Calculated properties

According to PBEsol, Ba2ZnPBi in Ima2, #46 has a V/N of 32 Å3/atom.

At the PBEsol level, PbSi5Ge4C2 in Cm shows a V/N of 19 Å3/atom.

According to PBE, ordered Cs0.5K0.5Cl in P4/mmm, #123 has a V/N of 39 Å3/atom.

At the MACE-MPA-0+D3(BJ) (machine-learned potential) level, ordered Hf0.5Zr0.5Cl4 in P2, #3 shows a V/N of 28 Å3/atom.

According to MACE-MPA-0 (machine-learned potential), ilmenite-type cadmium metastannate has a V/N of 14 Å3/atom.

At the SevenNet-0 (machine-learned potential) level, AgW3 in Fm-3m shows a V/N of 16 Å3/atom.

At the PBEsol level, RhNiAl2 in P4/mmm shows a V/N of 12 Å3/atom.

According to PET-OMat-S (machine-learned potential), ordered AlP0.75Sb0.25 in Cm, #8 has a V/N of 23 Å3/atom.

At the SevenNet-0 (machine-learned potential) level, Ti3Nb in I4/mmm, #139 shows a V/N of 18 Å3/atom.

According to optB88-vdW, TiMoN in I4_1md, #109 has a V/N of 12 Å3/atom.

At the PBE level, KNa2Nb3O9 in P3m1, #156 shows a V/N of 13 Å3/atom.

At the PBE level, PbAl2HfO6 in P-3m1 shows a V/N of 12 Å3/atom.

As measured, PtAs2 (Pa-3) has a volume of 17.71 Å³/atom (diffraction). According to PBE, sperrylite (platinum diarsenide) has a V/N of 19 Å3/atom.

At the PBE level, ordered Ba0.5Sr0.5TiO3 in Imm2, #44 shows a V/N of 13 Å3/atom.

At the PBE+D3(BJ) level, MoReS2Se2 in Cm, #8 shows a V/N of 18 Å3/atom.

When Sr2CrO4 (Pna21) is measured, the volume is 14.80 Å³/atom (diffraction). At the SevenNet-l3i5 (machine-learned potential) level, α-Sr2CrO4 in I4/mmm shows a V/N of 13 Å3/atom.

At the PBEsol level, ordered In0.5Ga0.5ScO3 in R3, #146 shows a V/N of 11 Å3/atom.

At the MACE-MPA-0 (machine-learned potential) level, Bi2O2Te (bismuth oxytelluride) in I4/mmm, #139 shows a V/N of 21 Å3/atom.

According to PBEsol, Ga2AlAs3 in Cmc2_1, #36 has a V/N of 23 Å3/atom.

Experiment gives LiP5 (Pna21) a volume of 18.74 Å³/atom (diffraction). According to PBE, LiP5 in Pna2_1, #33 has a V/N of 19 Å3/atom.

At the PBE level, YGa2Sc9N12 in C2/m, #12 shows a V/N of 12 Å3/atom.

At the SevenNet-l3i5 (machine-learned potential) level, TaMoN2 in P-3m1, #164 shows a V/N of 11 Å3/atom.

At the LDA level, PdNiAl3 in P3m1 shows a V/N of 14 Å3/atom.

According to PBE, CsRb3PbCl6 in R-3c, #167 has a V/N of 37 Å3/atom.

As measured, TiCu (P4/nmm) has a volume of 14.22 Å³/atom (diffraction). According to MACE-MPA-0 (machine-learned potential), gamma-TiCu in P4/nmm has a V/N of 14 Å3/atom.

At the rev-vdW-DF2 level, HfTiN2 in P4/mmm shows a V/N of 11 Å3/atom.

At the PET-OMat-S (machine-learned potential) level, B2 CaCd in Pm-3m, #221 shows a V/N of 29 Å3/atom.

According to PET-OMat-S (machine-learned potential), SnGeTe2 in Cm has a V/N of 31 Å3/atom.

At the PBEsol level, ScSi2NbO8 in I-4m2, #119 shows a V/N of 10 Å3/atom.

At the PBE level, ordered Cd0.2Zn0.8Se in I-4m2, #119 shows a V/N of 25 Å3/atom.

At the PET-OMAD-S (machine-learned potential) level, TaNb in Cmmm shows a V/N of 18 Å3/atom.

At the PBEsol level, ordered Al0.25Ga0.75P in P-43m, #215 shows a V/N of 20 Å3/atom.